Simulation summary

Compound  Symmetry  Case  Method  Remark  Result  measured
GeTiV  P4/nmm, #129  (101)-oriented surface, 9.5 Å thick film  DFT (LDA)  -  work function Φ 3.19 eV  -
thallium molybdate (Tl2MoO4)  C2, #5  substitutional tungsten on the molybdenum site, 1 in every 4 substituted  DFT-r2SCAN  doubtful: two programs disagree under PBEsol  ΔE_sub -0.60 eV  -
Mo6Ti  Fmmm, #69  (100)-oriented surface, 6.3 Å thick film  r2SCAN+SOC  -  work function Φ 3.79 eV  -
InTe  Fm-3m  Sb substituting for In, 12.5% Sb  DFT-r2SCAN  doubtful: the k-mesh, or the interpolation on it, may be too coarse  N(E) within ~0.4 eV of E_F 0.435 states/eV per atom  -
MoV  Pmmn, #59  (010)-oriented surface, 13.0 Å thick film  HISS  -  N(E) within ~0.2 eV of E_F 0.690 states/eV per atom  -
In6MgZr  P4/mmm, #123  substitutional copper on the magnesium site, 1 in every 4 substituted  DFT (LDA)  -  N(E) within ~0.4 eV of E_F 0.478 states/eV per atom  -
AlKSe2  C2/c, #15  -  DFT-HSE06  -  calculated band gap E_g 3.74 eV  -
Al2Co3Mo  P4/mmm, #123  (110)-oriented surface, 3.9 Å thick film  DFT-r2SCAN  doubtful  work function Φ 4.47 eV  -
Ga2NP  P1  S substituting for P (site 2 of 2), 1 in 8  DFT-PBEsol  doubtful: it relaxed to a cell whose proportions differ from the given one's by over 8%  ΔE_sub -0.08 eV  -
Cu2InRh  P4/mmm, #123  substitutional germanium on the indium site, 1 in every 8 substituted  DFT-r2SCAN  -  unit-cell edge length a 3.767 Å; cell length c 3.951 Å; ⟨d_NN⟩ (dopant site, 12-fold coordination) 2.651 Å; change in average atomic volume -1.188 %  -
Nb5Se4  I4/m, #87  substitutional cobalt on the niobium site (12-fold site), 1 in every 15 substituted  DFT-PBEsol  -  N(E) within ~0.4 eV of E_F 0.593 states/eV per atom; electron spin polarization in an energy window around E_F -5.87 %; net magnetic moment of the simulation cell (spin only) 0.421 μB; largest atomic spin magnetic moment 0.494 μB  -
NbPd6Sc  P4/mmm, #123  neutral niobium antisite on the scandium site, supercell size: 32 atoms, reference: pure elements  DFT-r2SCAN  -  E_f 2.98 eV  -
strontium oxide (SrO)  -  (10-11) film, thickness of about 15 Å, with substitution of the outermost O by Se  DFT-r2SCAN  -  ionization energy 6.49 eV  -
HfIr6Ga5  Immm  neutral Ir-on-Ga antisite (next to 4 Ga, 2 Hf and 8 Ir), 24-atom cell, from the pure elements  PET-OMat-S (machine-learned potential)  -  E_f 2.21 eV  -
zinc oxide (ZnO)  R3m, #160  neutral zinc vacancy (site 2 of 3), O-rich limit, 24-atom supercell  DFT-PBEsol  -  E_f 2.56 eV  -
NbSe3TeZr  Pm, #6  -  DFT (LDA)  -  N(E) within ~0.4 eV of E_F 0.530 states/eV per atom  -
Zn2PN3  Cmc21  Pb substituting for Zn, 1 in 12  DD-r2SCANH+SOC  -  calculated largest E_g near the Fermi energy 3.462 eV; calculated occupied-unoccupied gap 3.462 eV  undoped Zn2PN3 (Cmc21): band gap 4.2 eV (powder, N K-edge X-ray emission and absorption spectroscopy)
P2Pd7Sc  I4/mmm, #139  neutral phosphorus antisite on the palladium site (11-fold site), 30 atoms per supercell  N12  -  N(E) within ~0.4 eV of E_F 0.436 states/eV per atom  -
Fe6CoNi  R-3m  neutral Fe vacancy (next to 1 Co, 4 Fe and 3 Ni), 32-atom cell  DFT-r2SCAN  -  N(E) within ~0.4 eV of E_F 0.510 states/eV per atom; electron spin polarization in an energy window around E_F -47.56 %; net magnetic moment of the simulation cell (spin only) 74.06 μB; largest atomic spin magnetic moment 3.068 μB  -
AsCu3Se4  I-42m, #121  substitutional niobium on the copper site (site 2 of 2), 1 in every 15 substituted  DFT-HSE06  doubtful: the run may have ended in a false, metastable or unconverged electronic or spin state  ΔE_sub 0.10 eV  -
ordered LaRuGe0.5Si0.5  P4mm, #99  -  MACE-MPA-0 (machine-learned potential)  -  cell volume per atom 22.0 Å^3/atom  -
CaFeIrP2  I-4m2  (100) surface, 3.9 Å film  DFT (LDA)  doubtful: it includes the strain energy of another functional's geometry  surface energy σ 1.97 J/m^2  -
Ga5Al3N6P2  Cm  Sn substituting for P (next to 3 Al and 1 Ga), 1 in 4  PET-OMat-S (machine-learned potential)  -  ΔE_sub 4.10 eV  -
IrPb4  P4/nbm  -  DFT-r2SCAN  -  reflectance at 589 nm 62.65 %; 589 nm refractive index 2.954; imaginary refractive index (589 nm) 4.000; 193 nm refractive index 0.777; imaginary refractive index (193 nm) 2.107  -
BaFO4Ru  C2/m, #12  substitutional osmium on the ruthenium site, 1 in every 4 substituted  LC-ωPBE  -  net magnetic moment of the simulation cell (spin only) 4 μB; largest atomic spin magnetic moment 0.451 μB  -
MgPdF6  R-3  (10-10) surface, 5.8 Å film  DFT-HSE06  doubtful: it includes the strain energy of another functional's geometry  surface energy σ 1.20 J/m^2  -
Ba2InMg6  C2/m, #12  (100)-oriented surface, 15.9 Å thick film  r2SCAN+D3(BJ)  -  surface energy σ 0.59 J/m^2  -
NiAs-type magnesium telluride  -  (11-20)-oriented surface, 8.4 Å thick film  DFT-r2SCAN  -  E_vac − E_CBM 3.72 eV  -
AlGa8Pd6  R-3, #148  neutral interstitial gallium, 30 atoms per supercell  DFT-r2SCAN  -  largest displacement of a host atom 0.331 Å  -
copper(III) fluoride (CuF3)  C2/m, #12  sheet, number of layers: 1  SevenNet-0+D3(BJ) (machine-learned potential)  -  cleavage energy E_cl 0.08 J/m^2  -
Fe3Pd13  Amm2, #38  substitutional platinum on the palladium site (site 3 of 7), 1 in every 26 substituted  DFT-HSE06  doubtful: it includes the strain energy of another functional's geometry  ΔE_sub -0.02 eV  -
Al2Au4Sr3  C2/m, #12  neutral interstitial strontium, supercell size: 27 atoms, reference: pure elements  DFT-PBEsol  -  E_f 1.64 eV  -